compound & space group & case & method & remark & result & measured \\
\hline
In4GaN5(100) & Imm2, orthorhombic & 5.2-Å-thick slab & HSEsol & - & theoretical band gap 1.35 eV & Ga0.2In0.8N (alloy, P63mc): band gap 0.98 eV (film, 10 K, photoluminescence) \\
BaSc2As2(101) & I4/mmm, tetragonal & 12.5-Å-thick slab & r2SCAN & - & theoretical band gap 0.00 eV & - \\
NbRuCoAl & P4mm & neutral Al-on-Nb antisite (next to 1 Al, 8 Co and 5 Nb), 48-atom cell & r2SCAN & not the ground state & mean outward shift of the defect site's first shell of neighbours -0.022 Å; largest shift of a host atom 0.049 Å & - \\
HfTiMoNi & P4mm, tetragonal & - & r2SCAN & - & lattice constant a 3.197 Å; lattice constant c 6.188 Å; density 10.01 g/cm³; mean distance to the nearest neighbour 2.704 Å; shortest distance between two atoms 2.677 Å & - \\
ZnCd3Hg2S4Se2 & P1, triclinic & - & PET-OMat-S (machine-learned potential) & - & bulk modulus 50 GPa & - \\
Cs3GaF6(11-20) & R-3, rhombohedral & 6.7-Å-thick slab & HISS+SOC & - & theoretical smallest direct gap 7.652 eV & - \\
Pb2SeTe(100) & Pmmn, orthorhombic & 4.4-Å-thick slab & HSE12 & - & theoretical band gap 1.72 eV & bulk PbSe0.5Te0.5 (alloy, Fm-3m): band gap 0.3 eV (300 K, optical gap) \\
GaAl4PAs4(010) & Cm, monoclinic & 8.0-Å-thick slab & rSCAN & - & electron affinity 4.17 eV & - \\
GdPd2Si3 & P6/mmm, hexagonal & - & PBEsol+SOC & - & net magnetic moment 1.13 μB per atom & - \\
CuAu3Ag2In4Sn2 & Fmm2, orthorhombic & - & PET-OMAD-S (machine-learned potential) & - & transverse speed of sound in a polycrystal 1.161 km/s; elastic Debye temperature 140.3 K & - \\
γ-GaSe & R3m & - & HSE06+D3 & - & theoretical widest gap near the Fermi level 1.937 eV; theoretical gap between filled and empty levels 1.937 eV & band gap 2.01 eV (295 K, photoluminescence peak) \\
Co3NiPt4 & P1, triclinic & - & PBEsol & - & net magnetic moment 0.97 μB per atom & - \\
Al3GaSb4 & P-43m & - & PET-MAD-S 1.6 (machine-learned potential) & - & bulk modulus 50 GPa & - \\
TiRuIrAl & - & (110) surface slab, ca. 11 Å thick, outermost aluminum exchanged for gallium & HISS & doubtful: this k-mesh is coarse for a metal & work function 4.41 eV & - \\
ilmenite-type ZnGeO3 & R-3 & Co substituting for Zn, 25% Co & HSE06 & - & theoretical widest gap near the Fermi level 3.623 eV; theoretical gap between filled and empty levels 3.623 eV; net spin moment of the cell 3 μB; largest spin moment on one atom 2.675 μB & - \\
CaLa2Te3 & P-3m1 & (10-10) surface, 11.7 Å film & PBEsol & - & density of states within about 0.2 eV of the Fermi level 0.835 states/eV per atom & - \\
BaPdTe & P6_3/mmc, hexagonal & - & LDA & - & theoretical gap between filled and empty levels 0.031 eV & - \\
Ta2C(10-11) & P-31m, trigonal & 10.1-Å-thick slab & HSE06 & - & theoretical band gap 0.00 eV & bulk Ta2C (hexagonal L'3 type, P63/mmc): band gap 0 eV (a metal, no gap) \\
Zr2WCrMo2 & C2/m, monoclinic & - & TM & - & volume 17.4 Å³ per atom & - \\
Hf5C3Si2 & C2/m, monoclinic & V_C^0 center (site 2 of 2), relative to the pure elements, supercell of 30 atoms & PET-OMAD-S (machine-learned potential) & - & formation energy 3.01 eV & - \\
Zr2Cu2GeSiAs2 & P-4m2, tetragonal & As_Cu^0 center (site 2 of 2), 32-atom simulation cell & r2SCAN & - & mean outward shift of the defect site's first shell of neighbours 0.101 Å; largest shift of a host atom 0.214 Å & - \\
Mn3Sb & - & (111) surface slab, ca. 9 Å thick, outermost manganese exchanged for iron & r2SCAN & - & density of states within about 0.2 eV of the Fermi level 0.976 states/eV per atom; spin polarisation near the Fermi level -29.85 %; largest spin moment on one atom 2.640 μB & - \\
SrPdAuSn2 & P4/nmm & - & LDA & - & density of states within about 0.2 eV of the Fermi level 0.429 states/eV per atom & - \\
Y8ZnAl2 & C2/m & (100) surface, 8.8 Å film & r2SCAN & - & surface energy 1.26 J/m² & - \\
BaScAgSe3 & P21/m & - & PBEsol & - & volume 24.9 Å³ per atom & - \\
Hf3Zr5N8 & P3m1, trigonal & - & PBEsol & - & elastic constant C33 557.5 GPa; elastic constant C44 129.4 GPa; Poisson's ratio (Hill average) 0.247 & - \\
L12 Pt3Ag(311) & - & 7.1-Å-thick slab & HSE06 & doubtful: it includes the strain energy of another functional's geometry & surface energy 1.73 J/m² & - \\
ZrGe2Si3N8 & Imm2, orthorhombic & V_Ge^0 center, relative to the pure elements, supercell of 28 atoms & PBEsol & doubtful & formation energy 7.04 eV & - \\
Zr4CoPd & P4/mcc, tetragonal & - & r2SCAN & - & density of states within about 0.4 eV of the Fermi level 1.057 states/eV per atom & - \\
CsCuBr3 & I4/mmm & - & PET-OMat-S (machine-learned potential) & - & bulk modulus 11 GPa & - \\
Ta4NbV2 & P21/m & - & r2SCAN & - & density of states within about 0.4 eV of the Fermi level 1.362 states/eV per atom & - \\
ZnW2Cu12 & C2/m, monoclinic & - & PET-OMat-S (machine-learned potential) & - & formation energy 0.15 eV per atom & - \\